First-principles data

At the r²SCAN+D3(BJ) level, rhombohedral antimony [R-3m] shows a cell volume per atom of 30.5 Å³/atom. When it is measured, the volume is 30.20 Å³/atom (diffraction).
According to DFT-PBE, HgMnO3 [Pm-3m] has a lattice parameter a of 3.803 angstrom.
At the PET-OMAD-S (machine-learned potential) level, Li2Au5 [C2/m] shows a G_VRH of 28.91 GPa and a Hill-averaged Young's modulus of 78.76 GPa.
At the DFT-PBEsol level, Na4Ag4SeSTe2 [I4mm] shows a density of 5.468 g/cm³, a mean distance to the closest neighbouring atom of 2.830 angstrom, a lattice parameter a of 6.098 angstrom, a unit-cell edge length c of 14.53 angstrom, a Se–neighbour distance averaged over the 9 closest atoms of 2.938 angstrom and a S–neighbour distance averaged over the 9 closest atoms of 2.899 angstrom.
At the DFT (LDA) level, a (110)-oriented surface of CuIn4 [Ccce] (5.5-Å-thick slab) (remark: doubtful: it includes the strain energy of another functional's geometry) shows a γ_surf of 0.62 J/m².
At the DFT (LDA) level, a (10-10)-oriented surface of δ2-molybdenum mononitride (7.5-Å-thick slab) shows a calculated band gap Eg of 0.00 eV. Measurements on bulk MoN (phase not stated) find a band gap of 0 eV (a metal, no gap).
At the WC+SOC level, a (001)-oriented surface of gold [I4/mmm] (5.7-Å-thick slab) (remark: doubtful) shows a DOS near EF (about ±0.2 eV) of 0.326 states/eV per atom.
At the PBE+D3(BJ) level, a neutral zinc-on-magnesium antisite defect (Zn_Mg) (site 2 of 3) in Mg3ZnO4 [Pm] (32 atoms per supercell) shows a calculated widest gap in the density of states around EF of 2.513 eV and a calculated E_LUMO − E_HOMO of 2.513 eV.
According to WC, lead replacing tantalum (Pb_Ta) in AlB2-type tantalum diboride (1 out of 8) (remark: doubtful: it includes the strain energy of another functional's geometry) has a ΔE_sub of 8.17 eV.
According to rigid-ion Morse (force field), sapphire (alumina) has a G_VRH of 134.8 GPa, a Hill-averaged Young's modulus of 347.6 GPa, a C11 of 488.3 GPa, a C12 of 197.1 GPa, a C13 of 150.2 GPa and a C33 of 501.9 GPa. As measured, it has a shear modulus of 152 GPa (α (corundum), ceramic, 99.5% alumina, 3.87 g/cm3), a Young's modulus of 380 GPa (corundum, synthetic), a C11 of 497 GPa (sapphire, single crystal), a C12 of 160 GPa (sapphire, 293 K), a C13 of 116 GPa (corundum, 298 K) and a C33 of 499 GPa (α (sapphire), single crystal).
At the DFT-PBEsol level, a neutral hydrogen interstitial defect (H_i) in CdI2-type palladium ditelluride (27 atoms per supercell) shows a maximum atomic displacement in the host lattice of 0.350 angstrom.
According to optB88-vdW, the neutral tellurium vacancy (V_Te) in Cu3TeS3Cl [R3m] (32-atom supercell, referenced to the pure elements) (remark: doubtful: it includes the strain energy of another functional's geometry) has an E_f of 1.37 eV.